First-principles data

## Ce2Ni2Al3Si5 (Cm)
HSE06 hybrid DFT results
formation energy: -0.5 eV per atom

## ZnCuW2S8 (C2)
BEEF-vdW results
remark: doubtful: it includes the strain energy of another functional's geometry
formation energy: -0.3 eV per atom

## Ba2ZrTaO6 (Fm-3m)
LAK results
remark: doubtful: it includes the strain energy of another functional's geometry
formation energy: -3.4 eV per atom

## CsCl-type RhGa
GAM results
remark: doubtful: it includes the strain energy of another functional's geometry
formation energy: -1.0 eV per atom
expt.: formation enthalpy = -146.4 kJ/mol (powder, high-temperature direct synthesis calorimetry)

## Ag3Cu7 (P4mm)
MACE-MPA-0 (machine-learned potential) results
formation energy: 0.1 eV per atom

## In5As2Sb3 (Cm)
r2SCAN meta-GGA results
formation energy: -0.3 eV per atom

## RhCo4 (R-3m)
r2SCAN meta-GGA results
formation energy: 0.0 eV per atom

## Nb2TiMoC4 (I-4m2)
GGA-PBEsol results
formation energy: -0.6 eV per atom

## orthorhombic Mo2C
SevenNet-l3i5 (machine-learned potential) results
formation energy: -0.2 eV per atom
expt.: formation enthalpy = -52.3 kJ/mol (orthorhombic, 298 K)

## Nb4PdPt3Ge4 (Pm)
r2SCAN meta-GGA results
formation energy: -0.6 eV per atom

## RbK5AsBi (P-6m2)
HSE06 hybrid DFT results
formation energy: -0.4 eV per atom

## La3YBiSb3 (Amm2)
PET-OMat-S (machine-learned potential) results
formation energy: -1.2 eV per atom

## La5Ga2 (Ibam)
WC results
remark: doubtful: it includes the strain energy of another functional's geometry
formation energy: -0.3 eV per atom

## Zn3HgV4O14 (C2)
r2SCAN meta-GGA results
formation energy: -2.1 eV per atom

## Mo4ReS8Se2 (Cm), 2D sheet, 1 ML
optB86b-vdW results
remark: doubtful: it includes the strain energy of another functional's geometry
formation energy: -0.8 eV per atom

## YPt2Ge (Pnma)
MACE-MPA-0 (machine-learned potential) results
formation energy: -1.0 eV per atom

## TiSiO4 (F-43m)
GGA-PBEsol results
formation energy: -2.9 eV per atom

## LaUW2B8 (Amm2)
HSE06 hybrid DFT results
remark: doubtful: it includes the strain energy of another functional's geometry
formation energy: -0.5 eV per atom

## Ti3VAl2C2 (P-3m1)
r2SCAN meta-GGA results
formation energy: -0.8 eV per atom

## Sn5As4P (I4/mmm)
r2SCAN meta-GGA results
formation energy: 0.0 eV per atom

## Cu2CdHg3Ga2Se8 (C2)
GGA-PBEsol results
formation energy: -0.4 eV per atom

## Cs2RuF2I3Br (Fmm2)
SevenNet-0 (machine-learned potential) results
remark: doubtful: it relaxed to a cell whose proportions differ from the given one's by over 8%
formation energy: -1.3 eV per atom

## HfTiSSe3 (Pm), sheet, 1 layer
r2SCAN+D3(BJ) results
formation energy: -1.4 eV per atom

## FeAuSb4 (P21/c)
r2SCAN meta-GGA results
remark: doubtful: it includes the strain energy of another functional's geometry
formation energy: 0.1 eV per atom